DFT results

PBE gives Li5PS4Cl2 in Amm2 (+0.5% biaxial strain in the (001) plane) a calculated minimum direct band gap of 2.897 eV. PW91 predicts that Al4 Ir2 Mn1 Ni1 in Cmmm has a DOS near E_F (about ±0.4 eV) of 0.449 states/eV per atom, a degree of spin polarisation around E_F of -33.11 % and a largest single-site spin moment (m_max) of 1.108 Bohr magnetons. AM05 gives CdHgS2 in Cm (+0.5% uniaxial strain along [100]) a harmonic mean of the directional hole effective masses of 0.184 m_0, an E_strain of 0.092 meV/atom and a uniaxial stress σ (positive in tension) of 0.230 GPa. PBEsol predicts that C3 Ta2 Zr1 in P-3m1 (+3.6% isotropic strain within the (0001) plane) has a DOS near E_F (about ±0.4 eV) of 0.283 states/eV per atom, an E_strain of 50.53 meV/atom and a ⟨σ_∥⟩ (tension positive) of 19.25 GPa. PBE gives wurtzite aluminium antimonide in P6₃mc an elastic stiffness constant C33 of 105.5 GPa, an elastic stiffness constant C44 of 23.12 GPa, an isotropic Poisson ratio (VRH) of 0.260, a Vickers hardness (empirical model) of 4.302 GPa, a speed of sound (longitudinal, polycrystalline) of 4.623 km/s and a polycrystalline shear wave velocity of 2.632 km/s. Experimentally, AlSb (F-43m) has a Knoop hardness of 4 GPa, a longitudinal speed of sound of 4.85 km/s (298 K) and a transverse speed of sound of 2.84 km/s. Experimentally, AlSb (zincblende, F-43m) has a Poisson's ratio of 0.33. rev-vdW-DF2 predicts that CdSnO2 in P4mm has a ΔH_f of -1.12 eV per atom. PBEsol gives ordered Si₀.₁₂₅Ge₀.₈₇₅ in P-43m (+2% isotropic strain within the (110) plane) an E_strain of 8.700 meV/atom and a ⟨σ_∥⟩ (tension positive) of 2.954 GPa. PBE predicts that Co1 Mn1 P1 in P-62m has a DOS near E_F (about ±0.2 eV) of 0.473 states/eV per atom, a degree of spin polarisation around E_F of -43.82 % and a largest single-site spin moment (m_max) of 2.901 Bohr magnetons. PBE predicts that C2 Hf1 N3 Nb4 in R3m has a cell volume per atom of 11.3 Å³ per atom. PBEsol predicts that Hf1 O4 Sn1 in Cmmm (+2.4% isotropic strain within the (001) plane) has an E_strain of 14.07 meV/atom and a ⟨σ_∥⟩ (tension positive) of 7.684 GPa. EAM (force field) predicts that α-wolfram has a bulk modulus B of 308 GPa. When it is measured, the bulk modulus is 311.5 GPa. LDA predicts that In3Al2P5 in R3m has a harmonic mean of the directional hole effective masses of 0.214 m_0. PBE gives ordered In₀.₅Al₀.₅N in P3m1 (keeping the ScAlN₂ lattice) a calculated minimum direct band gap of 1.000 eV. In experiments on In0.5Al0.5N (alloy, wurtzite, P63mc), the optical gap is 2.56 eV (film, sputtered on sapphire, degenerate n-type 10^20-10^21 cm-3, Burstein-Moss shifted). PBEsol predicts that bcc elemental ruthenium (external pressure of 4 GPa) has a DOS near E_F (about ±0.2 eV) of 1.832 states/eV per atom and an enthalpy relative to hcp of 672.5 meV/atom. LDA gives Al2 Cu1 in P-3m1 (-1% isotropic strain within the (0001) plane) a DOS near E_F (about ±0.2 eV) of 0.212 states/eV per atom, a ⟨v_F⟩ of 10.95 10⁵ m/s, an E_strain of 1.729 meV/atom and a ⟨σ_∥⟩ (tension positive) of -2.035 GPa. PET-OMat-S+D3(BJ) (machine-learned potential) predicts that a sheet of WMoS4 (+3.2% uniaxial strain along a shortest lattice vector, other dimensions held) has a lowest optical phonon frequency at Γ (imaginary shown as negative) of 142.8 cm⁻¹. MACE-MPA-0 (machine-learned potential) gives As1 F4 Li1 in Cmmm (external pressure of 8 GPa) a cell volume per atom of 11.2 Å³ per atom. MACE-MPA-0+D3(BJ) (machine-learned potential) predicts that ordered In₀.₅Ga₀.₅S₀.₅Se₀.₅ in P-6m2 (remark: without LO-TO splitting) has an ω_max(Γ) of 302 cm⁻¹. PET-OMat-S (machine-learned potential) predicts that Ni3Cu3Si2 in Pmm2 has a ΔH_f of -0.24 eV per atom. PBE predicts that NbMo in Pm-3m has an elastic stiffness constant C44 of 60.88 GPa, an isotropic Poisson ratio (VRH) of 0.334, a speed of sound (longitudinal, polycrystalline) of 5.892 km/s, a polycrystalline shear wave velocity of 2.939 km/s and a θ_D^el of 383.0 K. Measurements on Nb0.5Mo0.5 (alloy, bcc, Im-3m) find a Debye temperature of 380 K (calorimetric). GFN1-xTB (tight binding) gives hexagonal boron nitride (ε_[1-100] = +1%, uniaxial) a calculated energy band gap of 3.32 eV. Experimentally, unstrained BN (h-BN, P63/mmc) has a band gap of 6.1 eV. MACE-MPA-0+D3(BJ) (machine-learned potential) predicts that ordered W₀.₂₅Mo₀.₇₅S₁.₇₅Te₀.₂₅ in P3m1 has an arithmetic mean of the Voigt and Reuss shear moduli of 37.97 GPa, an isotropic Young's modulus in the Voigt–Reuss–Hill (VRH) scheme of 95.20 GPa, an elastic stiffness constant C11 of 253.3 GPa, an elastic stiffness constant C12 of 56.47 GPa, an elastic stiffness constant C13 of 10.44 GPa and an elastic stiffness constant C33 of 61.89 GPa. PBE predicts that Ba1 O6 Ti3 in P4/mmm (external pressure of 3 GPa) has a cell volume per atom of 11.9 Å³ per atom. PBE gives Cr1 Si3 Tb2 in P6₃/mmc a lattice constant a of 8.271 Å and a c lattice constant of 7.818 Å. PET-OMat-S (machine-learned potential) gives Ti3W3Al2C4 in P3m1 an elastic stiffness constant C44 of 130.9 GPa, an isotropic Poisson ratio (VRH) of 0.250, a speed of sound (longitudinal, polycrystalline) of 6.186 km/s, a polycrystalline shear wave velocity of 3.569 km/s and a θ_D^el of 507.6 K. rSCAN gives paraelectric lithium metaniobate (remark: doubtful: it includes the strain energy of another functional's geometry) a ΔH_f of -2.84 eV per atom. Measurements on LiNbO3 (rhombohedral, R3c) find a formation enthalpy of -1342 kJ/mol, or -2.782 eV/atom (powder, 298 K, oxide melt solution calorimetry with thermochemical cycle). PBEsol predicts that Nb1 O6 Pb2 Ti1 in P4/mmm (ε_[110] = -4.5%, uniaxial) has a lattice constant a of 3.946 Å, a c lattice constant of 8.023 Å, a density of 8.677 g/cm³, a nearest-neighbor distance averaged over all atoms of 2.120 Å, a shortest Pb–neighbor distance in the first coordination shell of 2.694 Å and a longest Pb–neighbour distance in the first coordination sphere of 2.924 Å. LDA gives ordered Na₀.₅Li₀.₅AsSe₂ in Cm (ε_[010] = -1%, uniaxial) (remark: doubtful) a harmonic mean of the directional hole effective masses of 0.429 m_0. PBE gives antiperovskite MgCCo₃ in Pm-3m (FM state) a DOS near E_F (about ±0.4 eV) of 0.859 states/eV per atom, a degree of spin polarisation around E_F of -27.42 % and a largest single-site spin moment (m_max) of 0.402 Bohr magnetons. PBEsol predicts that SrSnO₃ (strontium tin oxide) in Pm-3m (keeping the SrRuO₃ lattice) has a nearest-neighbor distance averaged over all atoms of 2.115 Å and an average nearest-neighbor distance at the 6-coordinate Sn site of 1.954 Å. r²SCAN gives wurtzite AlP in P63mc (-1% biaxial strain in the (0001) plane) a cell volume per atom of 20.2 Å³ per atom. PBE gives ordered Ge₂.₅Si₀.₅N₄ in Pm (ε_[001] = +1%, uniaxial) (remark: doubtful) a harmonic mean of the directional hole effective masses of 5.834 m_0.